Computed values

compound	case	theory	remark	highest zone-center phonon frequency [cm⁻¹]	observed
γ-trisilicon tetranitride	biaxially strained by +3% in the (111) plane	non-SCC DFTB (tight binding)	without LO-TO splitting	751	unstrained Si3N4 (P63/m): highest zone-centre phonon 1047 cm⁻¹ (Raman)